Calculated properties

[DFT-r2SCAN] Rh2Sn3S3 (R-3): volume = 20.9 Å³/atom
[DFT-PBEsol] ordered Zr4.5Ti0.5In (P4/mmm): logarithmic mean energy of the phonons that couple = 14.0 meV, London penetration depth without defects = 85 nm, coherence length without defects = 54 nm, spread of the superconducting gap over the Fermi surface = 31 %, product of λ and the phonons' mean square energy = 177 meV²
[r2SCANh] Cd2Zn2Te3Se (C2): formation energy = -0.66 eV/atom
[DFT-r2SCAN] KPd2Pb2 (C2/m), (310) surface plane: surface energy = 0.48 J/m2
[DFT-r2SCAN] B-gadolinia, (401) surface plane: surface energy = 0.99 J/m2
[DFT-r2SCAN] Sr4Cu3Mn2O4Se4 (Ibam): shear modulus = 50 GPa, Young's modulus = 125 GPa
[DFT-HSE06] ZnSc2Se4 spinel: calculated least direct gap = 1.01 eV, calculated band gap with spin-orbit coupling = 0.85 eV [experiment: band gap 1.35 eV (powder, diffuse reflectance)]
[DFT-HSE06] CaCd2As2 (P-3m1): calculated band gap = 0.97 eV
[r2SCAN+rVV10] chalcopyrite zinc tin arsenide: lattice thermal conductivity in its best direction at 300 K by the Boltzmann equation in r2SCAN = 18.68 W/(m K)
[DFT-r2SCAN] NaNi2O3 (P-3m1): bulk modulus = 155 GPa
[DFT-r2SCAN] Li6Mg (R-3), (21-31) surface plane: work function = 3.35 eV
[DFT-r2SCAN] Sr2La2O5 (C2/c): density = 5.62 g/cm³, energy above competing phases = 57 meV/atom, cohesive energy = 6.16 eV/atom
[r2SCAN+rVV10, from the elastic constants] BeCdGe2P4 (I-4): longitudinal sound speed of a polycrystal = 6.08 km/s, shear sound speed of a polycrystal = 3.53 km/s, Debye temperature from the elastic constants = 429 K
[DFT-r2SCAN] Ti3Pd4 (R-3): volume = 15.5 Å³/atom
[DFT-r2SCAN] Sc4GeS2 (Cmcm): width of the hyperbolic range of photon energy = 0.00 eV, chroma C* = 2, lightness L* = 69, redness a* = -1, yellowness b* = -1, least plasma energy over polarisations = 1.98 eV
[r2SCAN+rVV10] HfPd15Sn4 (P4/mmm): volume = 15.8 Å³/atom
[DFT-r2SCAN] Na5Ca2 (R-3m): formation energy = 0.02 eV/atom
[G₀W₀@r2SCAN (with r2SCAN's spin-orbit coupling added)] ZnSiAsP (I2_12_12_1): calculated least direct gap by G0W0 with spin-orbit coupling = 1.96 eV, calculated excess of the least direct gap over the band gap by G0W0 with spin-orbit coupling = 0.04 eV
[DFT-r2SCAN] Sc2Ni3Be (R-3m), (01-15) surface plane, non-spin-polarized: surface energy = 1.81 J/m2
[DFT-r2SCAN] GdSn (Cmcm), (111) surface plane: work function = 3.89 eV
[Boltzmann equation in r2SCAN, with S's mass set to 79] Ba3Cr2S6 (R-3c), temperature: 300, mass of: S, mass: 79.0: mean width of the phonons, as a share of their frequency, at 300 K by the Boltzmann equation in r2SCAN, with one element's mass changed = 1.88 %, share of the lattice thermal conductivity that is tunnelling between modes at 300 K by the Boltzmann equation in r2SCAN, with one element's mass changed = 12.64 %, share of the heat-carrying phonons' scattering that is by four-phonon collisions at 300 K by the Boltzmann equation in r2SCAN, with one element's mass changed = 4.6 %, free path beyond which half of the heat is carried at 300 K by the Boltzmann equation in r2SCAN, with one element's mass changed = 23.3 nm
[DFT-r2SCAN] Zn3BeSe4 (I-42m), carriers: electrons, per-atom: 0.05: superconducting temperature with 0.05 electrons per atom in r2SCAN = 1.7 K, superconducting temperature by anisotropic theory with 0.05 electrons per atom in r2SCAN = 1.8 K, electron-phonon coupling λ with 0.05 electrons per atom in r2SCAN = 0.53, logarithmic mean energy of the phonons that couple with 0.05 electrons per atom in r2SCAN = 11.2 meV
[r2SCAN+U+rVV10] Fe7Ti5O18 (P1) (remark: without LO-TO splitting): highest zone-center phonon = 710 cm-1
[DFT-r2SCAN] Ta3SiN (Cmcm), (130) surface plane: surface energy = 1.57 J/m2
[r2SCAN+rVV10] BiCuPtS3 (P2_12_12_1): density = 7.86 g/cm³, energy above competing phases = -49 meV/atom, cohesive energy = 4.14 eV/atom
[DFT-r2SCAN] CoNi4H (R-3m): shear modulus = 95 GPa, Young's modulus = 250 GPa
[AMSET (on r2SCAN's bands)] BiZrO4 (P-1): mobility of electrons in the photodiode = 21.7 cm²/(V s), mobility of holes in the photodiode = 2.7 cm²/(V s)
[DFT-r2SCAN] cubic indium(III) phosphide (F-43m): Debye mean of the sound speeds = 2.99 km/s, highest sound speed in any direction = 5.25 km/s, lowest sound speed in any direction = 2.18 km/s, acoustic impedance of a polycrystal = 23.2 MRayl, least lattice thermal conductivity at 300 K by Cahill's model = 0.61 W/(m K)
[an optimally tuned hybrid (PBE-based)] ZnAlAsSe (Pmm2): tuned share of exact exchange at short range = 31.6 %, spread of the Wannier function that it's tuned on = 3.37 Å²
[a thermal average over PBEsol's bands (fitted to HSE06's, with spin-orbit coupling)] Al5As3Se3 (Cm), carriers: both: holes' conductivity mass on HSE06's bands = 0.946 mₑ
[r2SCAN+rVV10] sodium tetrafluorobromate(III) (I4/mcm), (100) surface plane: surface energy = 0.24 J/m2
[r2SCAN, from the optical spectrum] Sb4PSe7 (P-3m1): plasma energy of the free electrons = 2.23 eV